| crystal | space group | case | measured | theory | volume per atom [Å^3/atom] |
|---|---|---|---|---|---|
| AgAlS2 | P3m1 | (10-10) biaxial strain, ε = +1% | unstrained AgAlS2 (P3m1): volume 18.14 Å³/atom (diffraction) | DFT-r2SCAN | 18.6 |
| MgZn4Al2 | C2/m | - | - | PET-OMAD-S (machine-learned potential) | 16.0 |
| HgSc4As4Se | R3m | - | - | DFT-HSE06 | 28.6 |
| BaEuIr2Ge6 | Amm2 | - | - | optPBE-vdW | 21.2 |
| K3NaN4Cl2 | Cm | - | - | PET-MAD-S 1.6 (machine-learned potential) | 21.8 |
| CoNiP | P4/nmm | - | - | DFT-PBEsol | 10.8 |
| Hg2SeTe | Pmm2 | - | - | DFT-r2SCAN | 32.5 |
| zinc-blende InSb | F-43m | +3.6% uniaxial strain along [110] | unstrained InSb (F-43m): volume 33.85 Å³/atom (diffraction) | HISS+SOC | 34.8 |
| LiMgAuSe2 | Pccm | - | - | DFT-PBEsol | 21.6 |
| Zr2Ta2CoIrSi4 | C222 | - | - | BEEF-vdW | 16.4 |
| MgCd3S2TeSe | Cm | - | - | MACE-MPA-0+D3(BJ) (machine-learned potential) | 27.7 |
| Zr2MoAu | Fm-3m | - | - | EAM (force field) | 20.4 |